Calculated properties

crystal & symmetry & case & functional & remark & result & experiment \\
\hline
AuTeY$_{2}$ & No. 63 & - & r2SCAN meta-GGA & - & V/N 26.8 A^3/atom & - \\
Pt$_{2}$SiTi & No. 62 & - & r2SCAN meta-GGA & - & magnetic moment per atom 0.00 Bohr magnetons per atom & - \\
Er$_2$CI$_2$ & No. 164 & - & HSE06 hybrid DFT & 4f levels left out & calculated band gap E$_{g}$ 1.09 eV & - \\
B$_{16}$Co$_{7}$O$_{32}$Pb & No. 5 & - & r2SCAN+U & - & magnetic moment per atom 0.05 Bohr magnetons per atom & - \\
NaO$_{8}$P$_{2}$Sb & No. 12 & - & r2SCAN+rVV10 & - & magnetic moment per atom 0.00 Bohr magnetons per atom & - \\
IrN$_{40}$Si$_{29}$ & No. 1 & - & r2SCAN meta-GGA & the magnetic order is undecided & maximum local magnetic moment 0.33 μB; saturation magnetic polarisation J$_{s}$ 0.02 T; energy of the lowest non-ferromagnetic order relative to the ferromagnetic state 0.0 meV per magnetic atom & - \\
AlCdCuTe$_{3}$ & No. 8 & - & an optimally tuned hybrid (PBE-based) & - & tuned SR EXX fraction 33.4 %; spread of the Wannier function used for tuning 3.29 Å² & - \\
Li$_{60}$NbO$_{60}$Ta$_{11}$ & No. 12 & - & r2SCAN meta-GGA & - & E$_{f}$ -2.53 eV/atom & - \\
Er2CoGa3 & P63/mmc & - & r2SCAN meta-GGA & 4f moments left out & magnetic moment per atom 0.00 Bohr magnetons per atom & - \\
O$_{4}$Ti$_{2}$V & No. 2 & - & r2SCAN+U & - & compression modulus 148 GPa & - \\
B$_{2}$Mn$_{2}$Sc(114) & No. 139 & - & r2SCAN meta-GGA & - & vacuum work function 4.01 eV & - \\
Cu5Cr2O10 & P-1 & (001) surface & r2SCAN+U+rVV10 & - & ionisation energy 6.53 eV & - \\
BiGeTe$_{3}$ & No. 148 & - & r2SCAN+D4 & - & calculated lowest direct bandgap 0.69 eV & - \\
P$_{2}$Se$_{6}$TlY & No. 4 & - & a fit to the RPA's screening (on r2SCAN's bands) & - & screening wave vector 1.20 Å⁻¹ & - \\
Bi$_{2}$CoNi$_{2}$S$_{2}$ & No. 12 & - & r2SCAN meta-GGA & - & compression modulus 65 GPa & - \\
zircon-type CaCrO$_{4}$ & - & - & QSGW with the vertex & - & vertex-corrected QSGW band gap 5.43 eV; minimum direct band gap from QSGW with vertex corrections 5.43 eV & - \\
half-Heusler LiZnAs & F-43m & - & r2SCAN meta-GGA & - & crystal density 4.75 g/cm3; decomposition energy ΔE$_{d}$ (compound minus competing phases) -123 meV per atom; E$_{coh}$ 2.60 eV/atom & density = 4.58 g/cm³ (zincblende) \\
GaLaO$_{3}$ & No. 74 & - & HSE06 hybrid DFT & - & V/N 11.8 A^3/atom & GaLaO3 (Pnma): volume = 11.74 Å³/atom (diffraction) \\
MnSb$_{2}$Zr$_{5}$ & No. 140 & - & r2SCAN, with faces that a learned potential relaxed and DFT didn't & - & E$_{form}$ of a 5 nm particle from MLFF-relaxed slabs not re-relaxed in DFT -0.313 eV/atom & - \\
AsIn$_{11}$S$_{36}$Y$_{12}$ & No. 6 & - & HSE06+D3 & - & E$_{f}$ -1.44 eV/atom & - \\
tetragonal NaGaTe2 & No. 140 & - & r2SCAN meta-GGA & - & crystal density 4.96 g/cm3; decomposition energy ΔE$_{d}$ (compound minus competing phases) 8 meV per atom; E$_{coh}$ 2.83 eV/atom & - \\
I$_{6}$MoTl$_{2}$ & No. 148 & - & r2SCAN+rVV10 & - & crystal density 6.21 g/cm3; decomposition energy ΔE$_{d}$ (compound minus competing phases) 16 meV per atom; E$_{coh}$ 2.63 eV/atom; DOS at the Fermi level 0.51 per eV per atom & - \\
Ag$_{5}$InY$_{12}$(111) & No. 71 & - & r2SCAN meta-GGA & - & surface formation energy 1.08 J m-2 & - \\
Fe$_{9}$Mn$_{3}$Rh & No. 1 & - & r2SCAN meta-GGA & - & V/N 12.5 A^3/atom & - \\